4H-SnS2 (P63mc), +3.6% shear strain between [0001] and [1-100] / GW (G₀W₀@r2SCAN) / calculated smallest direct gap: 2.770 eV; vs lab value: unstrained SnS2 (P-3m1): smallest direct gap = 2.88 eV (optical measurement)
H1 La2 Li1 O3 (Immm, no. 71) / PBEsol / calculated smallest direct gap: 2.618 eV
β-beryllium oxide, under uniaxial strain of +0.5% in the [001] direction / r2SCAN / energy relative to the unstrained cell: 0.199 meV/atom / uniaxial stress, positive in tension: 2.120 GPa
Ba3 Ge2 S8 Sr1 (Pm, no. 6), constrained to the Ba₃SrGe₂Se₈ lattice / r2SCAN (remark: without LO-TO splitting) / highest zone-center phonon: 390 cm⁻¹
barium hexafluorosilicate (Fm3̄m, no. 225) / DD-PBE0 / calculated band gap: 13.48 eV
SrRu2O6 (P-31m), -3% biaxial strain in the (0001) plane / r2SCAN / lowest optical phonon at the zone centre (negative if imaginary): 108.8 cm⁻¹
Ta4 W5 (C2/m, no. 12) / HSE06 / formation energy: -0.10 eV per atom
Cs1 Rb2 Ta1 Te4 (I4̄2m, no. 121) / r2SCAN+D3(BJ) (remark: without LO-TO splitting) / highest zone-center phonon: 212 cm⁻¹
Ca3Zn3BiSb2H3 (R3) / PBEsol / volume: 19.3 Å³ per atom
T′-lanthanum cuprate (I4/mmm, no. 139), +3% (110) biaxial strain / r2SCAN / density of states within about 0.2 eV of the Fermi level: 0.109 states/eV per atom / energy relative to the unstrained cell: 22.29 meV/atom / mean in-plane stress, positive in tension: 7.945 GPa
Ca2 O4 Pt1 (Pbam, no. 55) / PBEsol / formation energy: -2.08 eV per atom
Pt5Au (P4/mmm), -2.4% biaxial strain in the (001) plane / HSE06 / lowest optical phonon at the zone centre (negative if imaginary): 32.60 cm⁻¹
zinc aluminum selenide (I4̄2m, no. 121), (110)-plane biaxial strain: +2%, cell clamped out of plane / MN15-L / calculated smallest direct gap: 2.750 eV; vs lab value: unstrained ZnAl2Se4 (I-4): band gap = 3.68 eV (single crystal, 10 K, direct, from A exciton series limit, E||c, excitonic reflection spectra)
HfZr3I8 (R3m) / DD-PBE0 / calculated smallest direct gap: 0.891 eV
Al3 Hf2 W1 (R3̄m, no. 166) / SevenNet-l3i5 (machine-learned potential) (remark: without LO-TO splitting) / highest zone-center phonon: 502 cm⁻¹
Nb2 Pd3 (Immm, no. 71), under uniaxial strain of +1.5% in the [010] direction / HSEsol+SOC / calculated band gap: 0.00 eV